DFT results

rVV10 run on γ-palladium dichloride finished: cell volume per atom = 22.5 A^3/atom; vs measured: PdCl2 (Pnnm): volume = 23.33 Å³/atom (diffraction)
optB86b-vdW run on C15 TiCo2 in Fd-3m, Zn substituting for Ti, 1 in 8 finished: density of states within about 0.4 eV of the Fermi energy = 1.409 states/eV per atom
r²SCAN run on tetragonal Pb₂CdSnTe₄ (lead cadmium tin telluride) in P4mm, No. 99 finished: density of states within about 0.2 eV of the Fermi energy = 0.064 states/eV per atom
DD-r2SCANH run on CdZn7S6Te2 in P3m1 finished: calculated largest eigenvalue gap in the neighborhood of the Fermi level = 1.511 eV, calculated HOMO-LUMO energy gap ΔEHL = 1.511 eV
r²SCAN run on monoclinic Sc₂InN₃ (scandium indium nitride) in C2/c, No. 15, (010)-oriented surface, 9.6 Å thick layer finished: ionization potential = 4.36 eV
HSE run on rhombohedral intermetallic Mg₄Pt₂PdAu in R-3m, No. 166, Au_Pt⁰ defect, 32 atoms/cell finished: density of states within about 0.4 eV of the Fermi energy = 0.268 states/eV per atom
PBEsol+DMFT run on tetragonal intermetallic VWRu(100) slab in P4/nmm, No. 129, 6.1 Å thick layer finished: calculated energy gap = 0.00 eV
rev-vdW-DF2 run on monoclinic BaScAuS₃ (barium scandium gold sulfide) in P2₁/m, No. 11, V_Au⁰ defect, 48-atom cell, chemical potentials of the pure elements (remark: doubtful: it includes the strain energy of another functional's geometry) finished: defect formation enthalpy ΔHf = -0.25 eV
r²SCAN run on hexagonal Sc₂GeTe in P6₃/mmc, No. 194, P_Ge defect, site fraction 1/8 finished: energy of substitution = -1.67 eV
r²SCAN run on cubic Li₂CdSb (lithium cadmium antimonide) in Fm-3m, No. 225, (110)-oriented surface, 9.5 Å thick layer finished: surface energy per unit area = 0.47 J m⁻²
MS-PBEl run on intermetallic Ca₂Mg₂Cu, (11-20) surface slab, film thickness ~8 Å, plane indexed on the ordered lattice, Ba replacing the outermost Ca atoms finished: electron work function = 2.63 eV
HSE run on Zn4Sn3SiP8 in C2 finished: hole effective mass mh* harmonically averaged over directions = 0.237 m₀, mixing energy relative to ZnSnP₂ and ZnSiP₂ in the I-42d structure = 13.7 meV atom⁻¹
GGA-PBEsol run on orthorhombic In₂GaTe₂Se(100) slab in Imm2, No. 44, 6.3 Å thick layer finished: surface energy per unit area = 0.43 J m⁻²
vdW-DF2 run on hexagonal Sr₃Ca₃As₄P₂ in P-62m, No. 189, Si_P defect, site fraction 1/6 (remark: doubtful) finished: total magnetic moment per cell = 0.499 μB, largest local magnetic moment (spin contribution) = 0.068 μB
r²SCAN run on tetragonal ordered ZnS₀.₇₅Te₀.₂₅ in P-4m2, No. 115, V_S⁰ defect (site 2 of 2), 32-atom cell, chemical potentials of the pure elements (remark: doubtful: it includes the strain energy of another functional's geometry) finished: defect formation enthalpy ΔHf = 4.00 eV
r²SCAN run on Sr14CaMg in P4/mmm, neutral H interstitial, 32-atom cell, from the pure elements finished: defect formation enthalpy ΔHf = -0.88 eV